Computed values

Task: estimate the PBEsol result for the (010) surface of GeCSi6 [Cm] (9.3 Å film).
Answer: vacuum work function 4.92 eV

Task: estimate the optB86b-vdW result for the (010) surface of Fe3Ni [Cmmm] (7.8 Å film).
Answer: vacuum work function 5.00 eV

Q: What does PBE give for a (110) slab of tungsten phosphide (WP) [I41md, #109] (3.4 Å thick layer)?
A: The vacuum work function is 4.32 eV.

Q: What does PBE give for a (100) slab of PdTiSi2 [Pmn21, #31] (3.9 Å thick layer)?
A: The vacuum work function is 4.46 eV.

Task: estimate the LDA result for a (010) slab of orthorhombic nickel germanide [Pnma, #62] (6.8 Å thick layer).
Answer: vacuum work function 4.88 eV

Q: What does PBE give for a (110) slab of NiMoWTi [F-43m, #216] (4.4 Å thick layer)?
A: The vacuum work function is 4.32 eV.

Measurements on IrTe2 (P-3m1) find a work function of 5.3 eV (single crystal, (001) face, 298 K, photoemission secondary-electron edge).
Q: What does PBE give for a (10-10) slab of iridium ditelluride (IrTe2) [P-3m1, #164] (13.6 Å thick layer)?
A: The vacuum work function is 4.69 eV.

Q: What does r2SCAN give for the (010) surface of NbSn2 [Fddd] (9.8 Å film)?
A: The vacuum work function is 3.94 eV.

As measured, NiAl (CsCl structure (B2), Pm-3m) has a work function of 4.81 eV ((110) face, photoemission low-energy cutoff).
Task: estimate the PBE result for a (10-11) slab of nickel monoaluminide (NiAl) [P6/mmm, #191] (4.8 Å thick layer).
Answer: vacuum work function 3.93 eV

Q: What does PBE+D3(BJ) give for a (110) slab of CuAgO4 [Imma, #74] (8.1 Å thick layer)?
A: The vacuum work function is 7.00 eV.

In experiments on Si (Fd-3m), the work function is 4.7 eV (single crystal, (110) face, clean reconstructed surface).
Q: What does PBEsol give for a (110) slab of silicon-II (16.9 Å thick layer)?
A: The vacuum work function is 4.78 eV.

Q: What does r2SCAN give for a Cl-for-Se substitution (Cl_Se) (next to 1 Mo and 2 Ta) in a sheet of MoTaSe4 (1-in-24 replacement) (remark: doubtful)?
A: The vacuum work function is 5.51 eV.

Q: What does r2SCAN give for the (001) surface of W2MoSi6 [Immm] (4.8 Å film)?
A: The vacuum work function is 5.08 eV.

Q: What does PBEsol+D3 give for an isolated sheet of In2SbBi [P4mm, #99] (2-layer-thick film)?
A: The vacuum work function is 4.56 eV.

Q: What does r2SCAN give for a (001) slab of SnBaGe2 [Cmcm, #63] (7.8 Å thick layer)?
A: The vacuum work function is 3.99 eV.

Q: What does PBEsol give for a (010) slab of Co5Ir [Cmmm, #65] (15.8 Å thick layer)?
A: The vacuum work function is 4.73 eV.

Task: estimate the PBE result for a P-for-S substitution (P_S) in a sheet of tungsten disulfide (WS2) (biaxially strained in plane by -2%, doped at 1 in 24) (remark: doubtful).
Answer: vacuum work function 5.72 eV

Q: What does PBEsol give for a slab cut parallel to the (101) plane of FeNi (approximately 10 Å thick)?
A: The vacuum work function is 5.04 eV.

Measurements on Mo2C (phase not stated) find a work function of 4.74 eV.
Q: What does PBE give for a (001) slab of orthorhombic dimolybdenum carbide (10.4 Å thick layer)?
A: The vacuum work function is 3.21 eV.

Task: estimate the LDA result for a (11-20) slab of Bh-ordered PtCo (5.4 Å thick layer).
Answer: vacuum work function 5.33 eV

Q: What does PBEsol give for the (10-10) surface of AuCdSn2 [P-3m1] (7.8 Å film)?
A: The vacuum work function is 4.25 eV.

Q: What does PBEsol give for a (110) slab of L10 PdNi (9.4 Å thick layer)?
A: The vacuum work function is 5.09 eV.

Q: What does PBEsol give for a (10-10) film of NbN (about 10 Å thick, with Ta for the outermost Nb)?
A: The vacuum work function is 4.14 eV.

Q: What does PBE give for a (010) film of NbMn (about 11 Å thick ({110} on the underlying cubic axes), with V for the outermost Mn)?
A: The vacuum work function is 4.62 eV.